1. Na₄NpSe₈Y₃ (space group R3̄m): r2SCAN+rVV10 largest sphere-integrated spin magnetisation 3.69 Bohr magnetons
2. MnN₃Sr₂ (space group P1̄): r²SCAN largest sphere-integrated spin magnetisation 1.15 Bohr magnetons
3. Ti6AgBi (space group Amm2): r²SCAN largest sphere-integrated spin magnetisation 1.14 Bohr magnetons
4. CoMn₂Rh₉ (space group P4/mmm): r²SCAN largest sphere-integrated spin magnetisation 3.71 Bohr magnetons
5. LuNiRbS₃ (space group P2₁/m): r2SCAN+rVV10 largest sphere-integrated spin magnetisation 1.04 Bohr magnetons
6. Ba₂NiS₅Zr (space group Cmc2₁): r2SCAN+rVV10 largest sphere-integrated spin magnetisation 1.30 Bohr magnetons, total energy of the lowest non-AM ordering minus that of the lowest AM ordering -51 meV per magnetic atom
7. CaV2O4 (space group C2221): r2SCAN+U largest sphere-integrated spin magnetisation 1.47 Bohr magnetons, total energy of the lowest non-AM ordering minus that of the lowest AM ordering -26 meV per magnetic atom; vs experiment: CaV2O4 (antiferromagnetic low-temperature phase, P21/c): ordered moment 1.06 μB (for V, neutron powder diffraction)
8. Co₂CuF₉ (space group C2): r2SCAN+U largest sphere-integrated spin magnetisation 3.05 Bohr magnetons